DFT results

In the lab, Se (P3121) shows a band gap of 1.8 eV (grey (trigonal)). Calculations on selenium (space group P3₁21, trigonal) with PBE+SOC yield a theoretical bandgap energy of 0.32 eV.

Measurements on unstrained Fe0.5Ni0.5 (alloy, Fm-3m) find a saturation moment per atom of 1.56 μB (single crystal, 300 K, disordered, volume magnetization). With AM05, we obtain for tetrataenite (NiFe) (under biaxial strain of +1.5% in the (001) plane, other dimensions fixed) a net spin moment of 1.64 Bohr magnetons per atom.

Calculations on D03 Fe₃Ga with MACE-MPA-0 (machine-learned potential) yield a formation energy of -0.11 eV per atom.

Calculations on Au2NiIn (space group Pmmm) with rev-vdW-DF2 yield a V/N of 16.6 Å³ per atom.

With rev-vdW-DF2, we obtain for Sc₂Ge₂Te₅ (space group P3̄m1, trigonal) (biaxially strained by +1% in the (0001) plane) an elastic strain energy of 1.538 meV atom⁻¹ and an average in-plane normal stress (+ tensile, − compressive) of 0.820 GPa.

With DFT (PBE), we obtain for Ba2FeNbO6 (space group P4/mmm) (-1.5% biaxial strain in the (001) plane) (remark: not the ground state) a V/N of 13.6 Å³ per atom.

With r²SCAN+D4, we obtain for SrLi₂Si₂ (space group I4/mmm, tetragonal) a density of states N(E) averaged over approximately E_F ± 0.2 eV of 0.345 states/eV per atom.

Calculations on Ge₂BiSbS₅ (space group Cm, monoclinic) with r2SCAN meta-GGA yield a shortest Ge nearest-neighbour distance of 2.347 Å and a maximum first-shell Ge–neighbour separation r_max of 3.473 Å.

Calculations on VPt₂Se₄Te₂ (space group C2/m, monoclinic) (uniaxial strain ∥ [010]: +1.6%, transverse dimensions constant) with PBE+D3(BJ) yield a theoretical bandgap energy of 0.00 eV.

With rSCAN, we obtain for YSc₂InN₄ (space group Pmm2, orthorhombic) (biaxially strained by +2% in the (001) plane) a hole effective mass m_h* harmonically averaged over directions of 0.386 m₀, an elastic strain energy of 12.38 meV atom⁻¹ and an average in-plane normal stress (+ tensile, − compressive) of 8.025 GPa.

Calculations on PbSrTi₂O₆ (space group Fm3̄m, cubic) (using the BaSrTi₂O₆ cell parameters) with r2SCAN meta-GGA yield a mean nearest-neighbour distance of 2.143 Å and an average of the 12 shortest interatomic distances from the Pb site of 2.798 Å.

With DFT-LDA, we obtain for PtSi5C5Sn (space group P3m1) a density of states N(E) averaged over approximately E_F ± 0.4 eV of 0.119 states/eV per atom.

With PBE+rVV10L, we obtain for ordered W₀.₅Mo₀.₅S₂ (space group P6̄m2, hexagonal) a V/N of 18.3 Å³ per atom.

Calculations on Ge5Se4Te (space group C2/m) (at 1.5 GPa) with DFT-LDA yield a V/N of 22.0 Å³ per atom.

Calculations on MoVS4 (space group P-3m1) (-1% uniaxial strain along [1-100]) with DFT (PBE) yield a theoretical bandgap energy of 0.00 eV.

With DFT (PBE), we obtain for InAgZr₂O₆ (space group I4̄2m, tetragonal) (using the InAgTi₂O₆ cell parameters) a conduction-band effective mass of 0.34 m₀.

With MACE-MPA-0 (machine-learned potential), we obtain for NbTi₃O₈ (space group P2/m, monoclinic) (biaxially strained by +2% in the (010) plane) a V/N of 11.4 Å³ per atom.

Calculations on GaBSb2 (space group P3m1) with DFT (PBE) yield a minimum optical phonon frequency ω_min at the Γ point (imaginary modes negative) of 50.86 cm^-1.

With DFT (PBE), we obtain for dilithium molybdate (space group Fd3̄m, cubic) a theoretical bandgap energy of 3.75 eV.

With HSE06@PBE, we obtain for KAlO2 (space group Fd-3m) a theoretical bandgap energy of 4.61 eV.

Calculations on marcasite iron disulphide (under biaxial strain of +2% in the (001) plane, other dimensions fixed) with HSE06 hybrid DFT yield a theoretical bandgap energy of 1.93 eV.

Calculations on Mg6BSi2 (space group P-62m) (on the lattice of Ti6BSi2) with r2SCAN meta-GGA yield a DOS at the Fermi level of 0.250 states/eV per atom.

Calculations on Sc₃Al (space group P6₃/mmc, hexagonal) with DFT (PBEsol) yield a density of states N(E) averaged over approximately E_F ± 0.2 eV of 1.503 states/eV per atom.

When unstrained ZnS (P63mc) is measured, the volume is 19.81 Å³/atom (diffraction). Calculations on wurtzite zinc(II) sulfide (space group P6₃mc, hexagonal) (-1% axial strain in the [112̄0] direction) with Stillinger-Weber (force field) yield a V/N of 19.7 Å³ per atom.